Computed values

PBEsol gives a 2D sheet of CdI2-type FeI2 (2-layer slab) a work function of 4.81 eV. PBE gives a (1 0 0) slab of W3Ge2Si4 (Fmm2) (4.6 Å thick film) a work function of 4.74 eV. HSE06 predicts that a (001)-oriented slab of Sr2CuO4 (slab thickness of about 12 Å, indexed in the ordered cell, Sr atoms nearest the surface replaced with Ba) (remark: doubtful: this k-mesh is coarse for a metal) has a work function of 3.58 eV. PBEsol predicts that a (110)-oriented slab of NiZn (roughly 8 Å in thickness, outermost Zn sites occupied by Pt) has a work function of 5.49 eV. PBE gives a (1 1 0) slab of W (Im-3m) (11.2 Å thick film) a work function of 4.75 eV. Measurements on the (110) surface of W (Im-3m) find a work function of 5.27 eV ((110) face). rSCAN predicts that the (110) surface of beta-tin Si (I41/amd) (21.9 Å film) has a work function of 4.89 eV. When Si (Fd-3m) is measured, the work function is 4.7 eV (single crystal, (110) face, clean reconstructed surface). r2SCAN predicts that a (0 0 1) slab of MnP-type NiSi (5.6 Å thick film) has a work function of 4.35 eV. When NiSi (Pnma) is measured, the work function is 4.84 eV. r2SCAN gives the (10-11) surface of TiCo6Ge6 (P6/mmm) (3.8 Å film) a work function of 4.74 eV. PBE predicts that a (1 0 1) slab of Ta2Si (I4/mcm) (7.9 Å thick film) has a work function of 4.04 eV. PBEsol predicts that a (1 1 0) slab of Mo (Im-3m) (11.1 Å thick film) has a work function of 4.61 eV. Measurements on the (110) surface of Mo (Im-3m) find a work function of 4.83 eV (single crystal, (110) face, field emission Fowler-Nordheim slope). PBEsol gives a (0 0 1) slab of FeB (Pnma) (7.9 Å thick film) a work function of 4.85 eV. Experimentally, FeB (Pnma) has a work function of 3.6 eV. PBE predicts that a (0 1 0) slab of PdNiSi2 (P21/m) (10.2 Å thick film) has a work function of 4.67 eV. PBEsol gives a (1 0 0) slab of TiSe (Pnma) (6.4 Å thick film) a work function of 4.73 eV. optB88-vdW gives a (1 0 0) slab of umangite (Cu3Se2) (9.6 Å thick film) a work function of 5.68 eV. PBE predicts that a (11-20) slab of Nb4C3 (R-3m) (4.7 Å thick film) has a work function of 3.70 eV. revPBE predicts that a (110)-oriented slab of LaCu2In (roughly 7 Å in thickness, outermost In sites occupied by Sc) has a work function of 2.35 eV. r²SCAN+SOC predicts that the (11-20) surface of Nb2CSb MAX phase (P63/mmc) (8.3 Å film) has a work function of 4.16 eV. revPBE gives a (110)-oriented slab of MoNi (approximately 11 Å thick, {100} in cubic notation) a work function of 4.14 eV. PBE gives a (1 0 0) slab of tetragonal rutile VO2 (6.8 Å thick film) a work function of 5.63 eV. Experiment gives VO2 (P21/c) a work function of 4.81 eV. PBEsol gives a (10-10)-oriented slab of KSnAs (roughly 7 Å in thickness, outermost As sites occupied by Bi) a work function of 3.20 eV. PBEsol predicts that a (1 0 0) slab of TiTaGe2Si2 (C2) (8.6 Å thick film) has a work function of 4.42 eV. PBEsol gives a (001)-oriented slab of CaBi2 (roughly 9 Å in thickness, outermost Ca sites occupied by Sr) a work function of 3.20 eV. rSCAN predicts that a 2D sheet of rhombohedral GeSe (3-layer slab) (remark: doubtful) has a work function of 5.28 eV. Measurements on GeSe (Pnma) find a work function of 5.27 eV (photoemission). r2SCAN gives a (1 0 0) slab of Sr2Ca2Bi2O (Imm2) (7.2 Å thick film) a work function of 3.34 eV.